DFT results

Compound; Space group; Method; Result; experiment
half-Heusler LiCaP; F-43m; r²SCAN+rVV10; total magnetic moment per atom 0.00 μB/atom; -
Ti6PdSb; Fm-3m; DFT-r2SCAN; "calculated density 6.32 g cm⁻³; cohesive energy (E_coh) 4.69 eV per atom; DOS at the Fermi level 0.87 per eV per atom"; -
ZrTaN3 (zirconium tantalum nitride); Pnma; DFT-HSE06; theoretical band-gap energy 2.08 eV; -
Cs4Mn3F13 (cesium manganese fluoride); P4/mmm; DFT-r2SCAN; "maximum on-site magnetic moment 3.28 μB; saturation magnetisation μ_0M_s 0.40 T; energy of the lowest non-ferromagnetic order relative to the ferromagnetic state 0.0 meV per magnetic atom"; -
Li2SnF6 (lithium tin fluoride); P-31m; DFT-HSE06; theoretical smallest direct band-gap energy E_g,dir 7.90 eV; -
FeCo2P (iron cobalt phosphide); I-4; DFT-PBE; total magnetic moment per atom 0.93 μB/atom; -
B5PS4; P3m1; DFT-HSE06; cell volume per atom 15.0 Å3/atom; -
LiNiCoF6 (lithium nickel cobalt fluoride); P42nm; r²SCAN+U; cell volume per atom 10.6 Å3/atom; -
PbMnO3; Fd-3m; DFT-r2SCAN; total magnetic moment per atom 0.53 μB/atom; -
CaSn2F6; Pmn21; DFT-PBE; cell volume per atom 25.2 Å3/atom; CaSn2F6 (P-1): volume = 16.73 Å³/atom (diffraction)
U-Ir-Pt-Sn compound U3IrPt2Sn3; P-6; DFT-PBE; total magnetic moment per atom 0.87 μB/atom; -
Na2ThGe2O7; C2/c; DFT-r2SCAN; total magnetic moment per atom 0.00 μB/atom; -